Computed values

K3SmAs2S8 (C2/c) | revTPSS | formation energy -0.98 eV per atom
InSb2S4Cl (C2/m) | revPBE (remark: it relaxed far from the starting structure) | formation energy -0.43 eV per atom
Pb<sub>4</sub>Ga<sub>4</sub>GeS<sub>12</sub> (No. 114) | HSE06+D3 | formation energy -0.71 eV per atom
alpha-Bi<sub>2</sub>Mo<sub>3</sub>O<sub>12</sub> | HSEsol | formation energy -1.76 eV per atom
Nb5Si3 (I4/mcm) | r²SCAN-L | formation energy -0.66 eV per atom [measured: formation enthalpy = -452.2 kJ/mol]
Ni2P (P-62m) | RPBE | formation energy -0.44 eV per atom [measured: formation enthalpy = -44 kcal/mol (298 K)]
CaTaO<sub>2</sub>N (No. 26) | revPBE | formation energy -2.23 eV per atom
Ba4B11O20F (Cmc21) | vdW-DF-cx | formation energy -2.79 eV per atom
Ti<sub>5</sub>Ge<sub>3</sub> (No. 193) | LAK | formation energy -0.67 eV per atom [measured: formation enthalpy = -558.4 kJ/mol, or -0.7234 eV/atom (powder, 298 K, Knudsen effusion mass spectrometry)]
Tl<sub>3</sub>PS<sub>4</sub> (No. 62) | r²SCAN+D3 | formation energy -0.52 eV per atom
CsCl-type LaAg (Pm-3m) | LAK | formation energy -0.17 eV per atom
Na6Si3OS8 (P21/c) | vdW-DF2 | formation energy -1.32 eV per atom
YFe3 (R-3m) | BEEF-vdW | formation energy -0.08 eV per atom
Na<sub>2</sub>ZnGe<sub>2</sub>S<sub>6</sub> (No. 9) | vdW-DF2 | formation energy -0.79 eV per atom
jalpaite Ag<sub>3</sub>CuS<sub>2</sub> | rev-vdW-DF2 | formation energy -0.07 eV per atom
geikielite (MgTiO3) (R-3) | r²SCAN0 | formation energy -3.31 eV per atom [measured: formation enthalpy = -1570 kJ/mol (298 K, Kubaschewski's thermochemical tables)]
BaCrO<sub>4</sub> (No. 62) | r²SCAN0 | formation energy -2.30 eV per atom [measured: formation enthalpy = -1446 kJ/mol, or -2.498 eV per atom]
SnF<sub>4</sub> (No. 139) | revPBE+D3 | formation energy -2.30 eV per atom [measured: formation enthalpy = -1188 kJ/mol (298.15 K)]
FeB-type ThSi | GGA-PBEsol | formation energy -0.73 eV per atom [measured: formation enthalpy = -126 kJ/mol (298 K)]
Pb<sub>4</sub>(BO<sub>3</sub>)<sub>2</sub>(SO<sub>4</sub>) (No. 14) | GGA-PBEsol | formation energy -1.70 eV per atom
L12 Pd<sub>3</sub>Sn (No. 221) | GGA-PBEsol | formation energy -0.54 eV per atom
pyrite-type OsSe<sub>2</sub> | r²SCAN0 | formation energy -0.43 eV per atom [measured: formation enthalpy = -136 kJ/mol (powder, 298 K, torsion effusion decomposition pressures)]
Nd10OSe14 (I41/acd) | PBE+D3 | formation energy -2.04 eV per atom
rhombohedral CsGeI<sub>3</sub> | GGA-PBEsol | formation energy -0.83 eV per atom